Relaxed structures from a DFT study of interstitial Fe in MgO (Fm-3m)

They can include metastable forms, forms that only their symmetry keeps from distorting, and reference structures, such as a clean host or a free molecule. Many lattices were held, and may come from another functional.

A supercell with the defect (1 Fe, 32 Mg and 32 O atoms, charge +3, net moment 5 μB), relaxed in r2SCAN:
65
Lattice="0 8.3859 0 -8.3859 0 0 0 0 8.3859" pbc="T T T"
Mg -4.148 0.009 0.007
O -2.133 0.002 0
Mg -6.276 2.137 0.007
Mg -2.145 2.146 0.001
O -0.001 2.134 0
Mg -4.139 4.139 0.001
Mg -0.008 4.148 0.007
O -6.283 4.151 0
O -4.15 6.284 0
Mg -2.136 6.277 0.007
Mg -0.278 0.279 0.277
Mg -6.006 6.006 0.278
Mg -6.276 0.009 2.135
Mg -2.145 0.003 2.145
O -0.001 0.002 2.133
O -6.296 2.082 2.08
Mg -4.187 2.098 2.096
O -2.087 2.088 2.086
Mg -0.002 2.146 2.144
Mg -6.282 4.139 2.145
O -8.374 4.204 2.08
O -4.197 4.197 2.086
Mg -2.097 4.188 2.096
O -6.283 6.283 2.133
Mg -4.139 6.283 2.145
O -2.081 6.297 2.08
Mg -0.008 6.277 2.135
O -4.203 8.375 2.08
O -6.283 0.002 4.15
Mg -4.139 0.003 4.138
Mg -0.008 0.009 4.147
Mg -6.282 2.146 4.138
Mg -0.002 4.139 4.138
Mg -6.276 6.277 4.147
Mg -2.146 6.283 4.137
O -0.001 6.284 4.149
O -8.374 2.082 4.202
O -4.197 2.088 4.196
Mg -2.097 2.098 4.186
O -6.296 4.204 4.202
Mg -4.187 4.188 4.186
O -2.087 4.198 4.196
O -4.203 6.297 4.202
O -2.081 8.375 4.202
Mg -6.006 0.279 6.005
Mg -0.278 6.006 6.005
O -8.385 0 6.284
O -4.151 0.002 6.282
Mg -2.136 0.009 6.275
O -6.283 2.134 6.282
Mg -4.139 2.146 6.281
O -2.081 2.082 6.295
Mg -0.008 2.137 6.275
Mg -6.276 4.148 6.275
Mg -2.145 4.139 6.281
O -4.203 4.204 6.295
O -0.001 4.151 6.282
O -6.285 6.285 6.284
Mg -4.148 6.277 6.275
O -2.133 6.284 6.282
Fe -7.335 7.335 7.334
O -6.285 0 8.384
O -4.203 2.082 8.373
O -2.081 4.204 8.373
O 0.001 6.285 8.384

A supercell with the defect (1 Fe, 108 Mg and 108 O atoms, charge +3, net moment 5 μB), relaxed in r2SCAN:
217
Lattice="0 12.5789 0 -12.5789 0 0 0 0 12.5789" pbc="T T T"
O -10.478 0.003 0.003
Mg -8.301 0.013 0.012
O -6.278 0.002 0.001
Mg -4.223 0.011 0.01
O -2.153 0.005 0.004
Mg -6.275 2.112 0.008
O -4.205 2.105 0
Mg -10.469 2.18 0.012
Mg -2.178 2.178 -0.001
O -0.005 2.153 0.004
O -10.479 4.203 0.001
Mg -8.369 4.206 0.008
O -6.29 4.191 -0.001
Mg -4.208 4.208 0.005
O -2.105 4.205 0
Mg -0.01 4.223 0.01
Mg -10.471 6.258 0.01
O -8.376 6.276 0
Mg -6.273 6.273 0.004
O -4.191 6.29 -0.001
Mg -2.111 6.276 0.008
O -0.001 6.278 0.001
O -10.476 8.328 0.004
Mg -8.303 8.303 -0.001
Mg -0.012 8.301 0.012
O -6.276 8.376 0
Mg -4.205 8.37 0.008
O -8.328 10.476 0.004
Mg -6.258 10.471 0.01
O -4.203 10.48 0.001
Mg -2.18 10.469 0.012
O -0.002 10.478 0.002
Mg -0.296 0.296 0.297
Mg -10.185 10.184 0.296
Mg -6.276 0.008 2.111
O -4.205 0.001 2.105
O -10.492 2.084 2.084
Mg -8.376 2.105 2.104
O -6.294 2.094 2.094
Mg -4.206 2.109 2.109
O -2.087 2.087 2.087
Mg -10.473 4.206 2.111
O -8.387 4.187 2.094
Mg -6.286 4.195 2.104
O -4.192 4.192 2.096
Mg -2.109 4.207 2.109
O 0 4.205 2.105
O -10.481 6.276 2.105
Mg -8.372 6.275 2.108
O -6.289 6.289 2.096
Mg -4.194 6.287 2.104
O -2.094 6.294 2.094
Mg -0.008 6.276 2.111
O -12.567 8.397 2.084
O -8.394 8.394 2.087
Mg -6.275 8.372 2.108
O -4.186 8.387 2.094
Mg -2.104 8.377 2.104
O -6.276 10.481 2.104
Mg -4.205 10.473 2.111
O -2.084 10.493 2.084
O -8.397 12.568 2.084
Mg -10.469 0.013 2.18
Mg -2.178 0 2.178
O -0.005 0.005 2.153
Mg 0.001 2.178 2.178
Mg -10.481 8.303 2.178
O -10.476 10.476 2.153
Mg -8.303 10.482 2.177
Mg -0.012 10.469 2.18
O -10.48 0.002 4.203
Mg -8.369 0.008 4.205
O -6.29 0 4.191
Mg -4.208 0.005 4.208
O -2.105 0 4.205
Mg -0.01 0.011 4.223
Mg -10.473 2.112 4.205
O -8.387 2.094 4.186
Mg -6.286 2.105 4.194
O -4.192 2.097 4.192
Mg -2.109 2.109 4.206
O 0 2.105 4.205
O -10.481 4.191 4.191
Mg -8.376 4.195 4.194
O -6.289 4.192 4.191
Mg -4.196 4.197 4.196
O -2.096 4.192 4.192
Mg -0.005 4.208 4.208
Mg -10.476 6.273 4.208
O -8.384 6.289 4.192
Mg -6.284 6.285 4.196
O -4.192 6.289 4.191
Mg -2.105 6.287 4.194
O 0.001 6.29 4.191
O -10.481 8.376 4.205
Mg -8.372 8.372 4.206
O -6.289 8.385 4.192
Mg -4.194 8.377 4.194
O -2.094 8.387 4.186
Mg -0.008 8.37 4.205
Mg -10.471 10.471 4.223
O -8.376 10.481 4.205
Mg -6.273 10.477 4.207
O -4.191 10.482 4.191
Mg -2.111 10.473 4.205
O -0.001 10.48 4.203
Mg -10.47 0.011 6.258
O -8.376 0 6.276
Mg -6.273 0.005 6.273
O -4.191 -0.001 6.29
Mg -2.112 0.008 6.275
O -0.001 0.001 6.278
O -10.48 2.105 6.276
Mg -8.372 2.109 6.274
O -6.289 2.097 6.289
Mg -4.194 2.105 6.286
O -2.094 2.094 6.294
Mg -0.008 2.112 6.275
Mg -10.476 4.208 6.273
O -8.384 4.192 6.288
Mg -6.284 4.197 6.284
O -4.192 4.192 6.289
Mg -2.105 4.194 6.286
O 0.001 4.191 6.29
O -10.481 6.29 6.29
Mg -8.376 6.287 6.286
O -6.289 6.289 6.289
Mg -4.196 6.284 6.284
O -2.096 6.289 6.288
Mg -0.005 6.273 6.273
Mg -10.473 8.369 6.275
O -8.387 8.387 6.294
Mg -6.287 8.376 6.286
O -4.192 8.385 6.288
Mg -2.109 8.372 6.274
O 0 8.376 6.275
O -10.48 10.48 6.278
Mg -8.369 10.473 6.275
O -6.29 10.482 6.29
Mg -4.208 10.476 6.273
O -2.105 10.48 6.275
Mg -0.01 10.47 6.258
O -10.476 0.005 8.327
Mg -8.303 -0.001 8.303
Mg -0.012 0.012 8.3
Mg -10.481 2.178 8.303
Mg 0.001 8.303 8.302
Mg -10.469 10.469 8.301
Mg -2.178 10.481 8.302
O -0.005 10.476 8.327
O -6.276 0 8.376
Mg -4.205 0.008 8.369
O -12.567 2.084 8.396
O -8.394 2.087 8.394
Mg -6.274 2.109 8.372
O -4.186 2.094 8.387
Mg -2.104 2.104 8.376
O -10.48 4.205 8.376
Mg -8.372 4.207 8.372
O -6.289 4.192 8.384
Mg -4.194 4.194 8.376
O -2.094 4.187 8.386
Mg -0.008 4.205 8.369
Mg -10.473 6.276 8.369
O -8.387 6.294 8.387
Mg -6.286 6.287 8.376
O -4.192 6.289 8.384
Mg -2.109 6.274 8.371
O 0 6.276 8.375
O -10.492 8.397 8.396
Mg -8.376 8.376 8.376
O -6.294 8.387 8.386
Mg -4.206 8.372 8.371
O -2.087 8.394 8.393
O -8.397 10.492 8.396
Mg -6.276 10.473 8.369
O -4.205 10.48 8.375
O -2.084 12.567 8.396
Mg -10.184 0.297 10.184
Mg -0.296 10.184 10.184
O -8.328 0.005 10.476
Mg -6.258 0.01 10.47
O -4.203 0.001 10.479
Mg -2.18 0.012 10.468
O -0.003 0.003 10.477
O -6.276 2.105 10.48
Mg -4.205 2.112 10.473
O -2.084 2.084 10.492
O -10.476 2.153 10.476
Mg -8.303 2.178 10.481
Mg -0.012 2.18 10.468
Mg -10.47 4.223 10.47
O -8.376 4.205 10.48
Mg -6.273 4.208 10.476
O -4.191 4.191 10.481
Mg -2.111 4.205 10.473
O -0.001 4.203 10.479
O -10.48 6.278 10.479
Mg -8.369 6.276 10.472
O -6.29 6.29 10.481
Mg -4.208 6.273 10.475
O -2.105 6.276 10.48
Mg -0.01 6.258 10.47
Mg -10.469 8.301 10.468
Mg -2.178 8.303 10.481
O -0.005 8.327 10.476
O -8.397 8.397 10.492
Mg -6.276 8.37 10.472
O -4.205 8.376 10.48
O -10.478 10.477 10.477
Mg -8.301 10.469 10.468
O -6.278 10.48 10.479
Mg -4.223 10.471 10.47
O -2.153 10.476 10.476
Fe -11.53 11.53 11.529
O -8.397 2.084 12.567
O -2.084 8.397 12.567

A supercell with the defect (1 Fe, 32 Mg and 32 O atoms, charge +3, net moment 5 μB), relaxed in HSE06 with r2SCAN's correction to the forces for the k-mesh:
65
Lattice="0 8.3936 0 -8.3936 0 0 0 0 8.3936" pbc="T T T"
Mg -4.151 0.008 0.007
O -2.137 0.002 0
Mg -6.282 2.139 0.007
O -0.001 2.138 0
Mg -2.15 2.151 0.001
Mg -4.14 4.141 0.001
O -6.288 4.153 0
Mg -0.008 4.152 0.007
O -4.152 6.289 0
Mg -2.138 6.283 0.007
Mg -0.286 0.287 0.285
Mg -6.004 6.005 0.284
Mg -6.282 0.008 2.137
Mg -2.15 0.002 2.149
O -0.001 0.002 2.136
O -6.301 2.084 2.082
Mg -4.191 2.1 2.098
O -2.089 2.09 2.088
Mg -0.002 2.151 2.149
Mg -6.288 4.141 2.149
O -8.382 4.207 2.082
O -4.201 4.202 2.088
Mg -2.099 4.192 2.098
O -6.288 6.289 2.135
Mg -4.14 6.289 2.149
O -2.083 6.302 2.082
Mg -0.008 6.283 2.137
O -4.207 8.382 2.082
Mg -4.14 0.003 4.14
Mg -0.008 0.008 4.15
Mg -6.288 2.15 4.14
Mg -0.002 4.141 4.139
Mg -6.282 6.283 4.15
Mg -2.15 6.289 4.14
O -6.288 0.002 4.152
O -8.382 2.084 4.206
O -4.201 2.09 4.2
Mg -2.099 2.1 4.19
O -6.301 4.207 4.206
Mg -4.191 4.192 4.19
O -2.089 4.202 4.2
O -4.207 6.302 4.206
O -0.001 6.289 4.151
O -2.083 8.382 4.206
Mg -6.005 0.285 6.004
Mg -0.284 6.005 6.003
O -4.153 0.002 6.287
Mg -2.138 0.008 6.281
O -6.288 2.137 6.287
O -2.083 2.084 6.3
Mg -0.008 2.139 6.281
Mg -4.14 2.15 6.287
Mg -2.15 4.141 6.287
Mg -6.282 4.152 6.281
O -4.207 4.207 6.3
O -0.001 4.153 6.287
O -6.296 6.296 6.295
Mg -4.151 6.283 6.281
O -2.136 6.289 6.287
O -8.388 8.39 6.294
Fe -7.343 7.342 7.342
O -4.207 2.084 8.381
O -2.083 4.207 8.381
O -8.39 6.295 8.389
O -6.295 8.39 8.388

A supercell with the defect (1 Fe, 32 Mg and 32 O atoms, charge +3, net moment 5 μB), relaxed in PBEsol with r2SCAN's correction to the forces for the k-mesh:
65
Lattice="0 8.4158 0 -8.4158 0 0 0 0 8.4158" pbc="T T T"
Mg -4.162 0.007 0.006
O -2.142 0.001 -0.001
Mg -6.299 2.145 0.006
O 0 2.142 -0.001
Mg -2.153 2.154 0.001
O -6.306 4.165 -0.001
Mg -4.154 4.154 0.001
Mg -0.007 4.162 0.006
O -4.165 6.307 -0.001
Mg -2.144 6.3 0.006
Mg -0.276 0.276 0.275
Mg -6.031 6.031 0.275
Mg -6.3 0.007 2.143
O 0 0.001 2.141
O -6.318 2.089 2.087
Mg -4.202 2.105 2.103
O -2.095 2.095 2.094
O -8.404 4.219 2.087
O -4.212 4.213 2.094
Mg -2.104 4.203 2.103
O -6.306 6.307 2.141
O -2.088 6.319 2.087
Mg -0.007 6.3 2.143
O -4.219 8.405 2.087
Mg -2.153 0.002 2.152
Mg -0.002 2.154 2.152
Mg -6.305 4.154 2.152
Mg -4.154 6.305 2.152
O -6.306 0.001 4.163
Mg -4.154 0.003 4.153
Mg -0.007 0.007 4.161
O -8.404 2.088 4.218
O -4.212 2.095 4.211
Mg -2.104 2.105 4.201
Mg -6.305 2.154 4.153
O -6.318 4.219 4.218
Mg -4.202 4.203 4.201
O -2.095 4.213 4.211
Mg -0.002 4.154 4.153
Mg -6.3 6.3 4.161
O -4.219 6.319 4.218
Mg -2.153 6.305 4.153
O 0 6.307 4.164
O -2.088 8.404 4.218
Mg -6.03 0.277 6.029
Mg -0.275 6.032 6.03
O -4.164 0.001 6.305
Mg -2.144 0.007 6.299
O -6.306 2.142 6.305
O -2.088 2.088 6.317
Mg -0.007 2.145 6.298
Mg -4.154 2.154 6.303
Mg -6.3 4.163 6.299
O -4.219 4.219 6.317
Mg -2.153 4.154 6.304
O 0 4.165 6.305
O -6.309 6.309 6.308
Mg -4.162 6.3 6.299
O -2.141 6.307 6.305
O -8.414 8.414 6.308
Fe -7.36 7.363 7.36
O -4.219 2.089 8.403
O -2.088 4.219 8.403
O -8.413 6.31 8.412
O -6.309 8.414 8.413
